DFT results

Ni7Fe3 in C2/m, biaxially strained by +3% in the (001) plane / HSE03 / magnetic moment 1.56 μB per atom; vs measured: unstrained Fe0.3Ni0.7 (alloy, Fm-3m): saturation moment per atom = 1.26 μB (magnetisation)
Sn3Si3C4Ge2 in P3m1, pressure: 2 GPa / rVV10 / DOS near E_F (about ±0.4 eV) 0.137 states/eV per atom
Cu2Ni2IrCo in C2/m / LDA / magnetic moment 0.44 μB per atom
SnCd2Pb2S5 in I4mm, biaxially strained by +1% in the (110) plane / PET-OMAD-S (machine-learned potential) / strain energy 1.799 meV per atom / average in-plane stress (tensile positive) 1.224 GPa
Mn4TaTi3 in C2/m / r2SCAN+rVV10 / DOS near E_F (about ±0.4 eV) 1.076 states/eV per atom / total-energy difference E − E(ordered Pmmm) -2.506 meV per atom
Al8Ni2Rh4PtIr in Imm2 / PBEsol / cell volume per atom 13.1 Å^3/atom
ordered Sn2.5Si0.5C2 in R3m, pressure: 8 GPa / r2SCAN+rVV10 / cell length a 3.055 Å / length of lattice vector c 58.27 Å / ρ 7.085 g/cm3 / average nearest-neighbour interatomic distance 2.159 Å / shortest C–X distance (X in the first shell) 1.495 Å / maximum first-shell bond length around carbon 1.857 Å
Mn4TiTaB2 in Amm2, +1.6% strain applied along the [100] axis / SOGGA / calculated band gap E_g 0.00 eV
ZrTi3S3Se5 in Cm, pressure: 4 GPa / rev-vdW-DF2 / cell volume per atom 19.6 Å^3/atom
C4H4O2 in P-1, pressure: 4 GPa / GLLB-SC (remark: doubtful) / electron effective mass 3.12 mₑ
Mg2Hg3S4Se in Imm2 / r2SCAN / cell volume per atom 25.3 Å^3/atom
Ge7C in Pmm2, biaxially strained by +3% in the (010) plane / LAK / calculated band gap E_g 0.00 eV